First-principles data

compound  space group  experiment  method  result
cesium aluminate  Fd-3m  volume 16.60 Å³/atom (diffraction)  PET-MAD-S 1.6 (machine-learned potential)  atomic volume 16.7 Å^3/atom
CsNiRhF6  Imma  -  PBE+U  magnetic moment per atom 0.00 μ_B/atom